DFT results

wurtzite Zn0.67Mg0.33O with Se on 8.33% of the anion sites (stress-free, one quasi-random Zn32Mg16O44Se4 cell) was studied in hybrid DFT (HSE06) (remark: not checked against measurements), where its unit-cell dimension a equals 3.315 angstrom and its unit-cell parameter c equals 5.291 angstrom.

Sr3Ti2O7:Hf (Ruddlesden-Popper structure, 1 Hf in place of Ti per 2 f.u.) (stress-free, space group C2, the ideal Ruddlesden-Popper cell's axes a ≤ b) was studied in DFT (PBEsol) (remark: not checked against measurements; its symmetry isn't settled), where its length of lattice vector a equals 3.918 angstrom, its b-axis length equals 3.918 angstrom, its c-axis length equals 20.544 angstrom, its volume per f.u. equals 157.68 Å3 and its average M–X–M angle between connected octahedra equals 171.2 deg.

Within DFT (r2SCAN), palladosilicide (dipalladium silicide) is found to have a length of lattice vector a of 6.472 angstrom and a c-axis length of 3.501 angstrom. As measured, Pd2Si (P-62m) has a = 6.48, c = 3.42 Å (C22).

AgCd [Pm-3m] was studied in DFT (r2SCAN) (remark: the lattice has imaginary phonons at 295 K in one or more functionals), where its length of lattice vector a equals 3.345 angstrom. As measured, AgCd (Pm-3m) has a = 3.332 Å (β, CsCl type).

Pca2₁ HfO2 with Y on 3.12% and Ta on 3.12% of the cation sites (zero pressure, one Hf30YTaO64 SQS) was studied in hybrid DFT (HSE06) (remark: not checked against measurements), where its unit-cell dimension a equals 5.250 angstrom, its b-axis lattice constant equals 5.039 angstrom and its unit-cell parameter c equals 5.067 angstrom.

Within DFT (LDA), w-GaN:Sc with Sc at 41.7% of cation sites, filling adjacent (0001) cation layers successively (fully relaxed Ga28Sc20N48 supercell) is found to have a unit-cell dimension a of 3.275 angstrom and a unit-cell parameter c of 5.248 angstrom.

Within DFT (r2SCAN), NaCu4Sb2 [R-3m, no. 166] is found to have a hexagonal lattice constant a of 4.239 angstrom and a lattice parameter c (hexagonal setting) of 25.424 angstrom.

Within DFT (PBEsol), polar orthorhombic (Pca21) ZrO2 with Mn on 9.38% of the cation sites and compensating vacancies on 4.69% of the O sites (zero pressure, one Zr29Mn3O61 SQS) (remark: not checked against measurements; a more distorted form of the stress-free polar phase is lower) is found to have a unit-cell dimension a of 5.209 angstrom, a b-axis lattice constant of 5.071 angstrom and a unit-cell parameter c of 5.080 angstrom.

Within DFT (PBEsol), (Zn, Nb) co-doped layered hexagonal GaN with 4.17% Zn and 2.08% Nb on the cation sites, layers held flat (zero pressure, one Ga45Zn2NbN48 SQS) (remark: not checked against measurements) is found to have a unit-cell dimension a of 3.313 angstrom and a unit-cell parameter c of 4.738 angstrom.

polar o-ZrO2 with 12.5% of the cations replaced by Ti ((111) layer biaxially strained by -2%, one Zr28Ti4O64 quasirandom cell, no configurational averaging) was studied in DFT (PBEsol) (remark: not checked against measurements), where its unit-cell dimension a equals 5.187 angstrom, its b-axis lattice constant equals 4.971 angstrom and its unit-cell parameter c equals 5.007 angstrom.

Zn-substituted anatase TiO2 with 1 Zn on the Ti sublattice and 1 vacancy on the O sublattice per 12 f.u. (lowest-energy configuration found, zero stress, space group Cm, ideal anatase axes with a ≤ b) was studied in DFT (LDA) (remark: not checked against measurements), where its length of lattice vector a equals 3.690 angstrom, its b-axis length equals 3.777 angstrom, its c-axis length equals 9.737 angstrom, its volume per f.u. equals 33.91 Å3 and its largest deviation of α, β or γ from 90° equals 0.9 deg.

LuIrSi [Pnma, no. 62] (b is the shortest and c the longest lattice vector) was studied in DFT (r2SCAN), where its length of lattice vector a equals 6.668 angstrom, its cell length b equals 4.142 angstrom and its c-axis length equals 7.386 angstrom. In the lab, it shows a = 6.64, b = 4.129, c = 7.426 Å (diffraction, on the paper's own axes).

Within DFT (LDA), ZnO (wurtzite), Cd content 16.7% of cation sites (zero pressure, one Zn40Cd8O48 SQS) (remark: not checked against measurements) is found to have a unit-cell dimension a of 3.247 angstrom and a unit-cell parameter c of 5.227 angstrom.

AlB2-type scandium diboride [P6/mmm, no. 191] was studied in RPBE, where its length of lattice vector a equals 3.162 angstrom and its c-axis length equals 3.553 angstrom. Experimentally, it has a = 3.146, c = 3.518 Å (hexagonal).

Within DFT (r2SCAN), Rb2SbBr6 (rubidium hexabromoantimonate(IV)) [Fm-3m, no. 225] (remark: without dispersion, so weakly bound layers or chains may lie too far apart) is found to have a length of lattice vector a of 10.779 angstrom. Measurements on Rb2SbBr6 (Fm-3m) find a = 10.67 Å (K2PtCl6 type).

anatase TiO2 with 2 Ga for Ti and 2 Sb for Ti in 8 formula units (lowest arrangement found, stress-free, space group P2, the ideal anatase cell's axes a ≤ b) was studied in DFT (PBEsol) (remark: not checked against measurements), where its length of lattice vector a equals 3.824 angstrom, its b-axis length equals 3.824 angstrom, its c-axis length equals 9.730 angstrom, its volume per f.u. equals 35.56 Å3 and its largest deviation of α, β or γ from 90° equals 0.3 deg.

wurtzite Al0.67Sc0.33N co-doped with Ca (8.33% of cation sites) and Si (8.33% of cation sites) (zero pressure, one Al24Sc16Si4Ca4N48 SQS) was studied in r2SCAN+rVV10 (remark: not checked against measurements), where its unit-cell dimension a equals 3.305 angstrom and its unit-cell parameter c equals 5.039 angstrom.

ZnO (wurtzite), Mg content 33.3% of cation sites ((0001) layer biaxially strained by +2%, one Zn32Mg16O48 quasirandom cell, no configurational averaging) was studied in DFT (PBEsol) (remark: not checked against measurements), where its unit-cell dimension a equals 3.310 angstrom and its unit-cell parameter c equals 5.057 angstrom.

Within hybrid DFT (HSE06), wurtzite ZnO co-doped with Li (4.17% of cation sites) and Ga (4.17% of cation sites) (zero pressure, one Zn44Li2Ga2O48 SQS) (remark: not checked against measurements) is found to have a unit-cell dimension a of 3.244 angstrom and a unit-cell parameter c of 5.207 angstrom.

Pca2₁ ZrO2 with Ba on 3.12% and Nb on 6.25% of the cation sites (zero pressure, one Zr29Nb2BaO64 SQS) was studied in DFT (LDA) (remark: not checked against measurements), where its unit-cell dimension a equals 5.227 angstrom, its b-axis lattice constant equals 5.032 angstrom and its unit-cell parameter c equals 5.047 angstrom.

Within DFT (PBEsol), rocksalt AlN co-doped with 8.33% Ca on the cation sublattice and 8.33% O on the anion sublattice (zero pressure, one Al44Ca4N44O4 SQS) (remark: not checked against measurements) is found to have a unit-cell dimension a of 4.118 angstrom.

YNiGe3 [Cmmm, no. 65] (a < c < b) was studied in DFT (r2SCAN), where its length of lattice vector a equals 4.072 angstrom, its cell length b equals 21.487 angstrom and its c-axis length equals 4.083 angstrom. In the lab, it shows a = 4.06, b = 21.529, c = 4.063 Å (SmNiGe3-type orthorhombic, powder XRD, on the paper's own axes).

Within r2SCAN+rVV10, GaN (wurtzite), La content 16.7% of cation sites ((0001) layer biaxially strained by -2%, one Ga40La8N48 quasirandom cell, no configurational averaging) (remark: not checked against measurements) is found to have a unit-cell dimension a of 3.247 angstrom and a unit-cell parameter c of 5.409 angstrom.

AlN (wurtzite), Y content 33.3% of cation sites ((0001) layer biaxially strained by -2%, one Al32Y16N48 quasirandom cell, no configurational averaging) was studied in DFT (LDA) (remark: not checked against measurements), where its unit-cell dimension a equals 3.258 angstrom and its unit-cell parameter c equals 5.227 angstrom.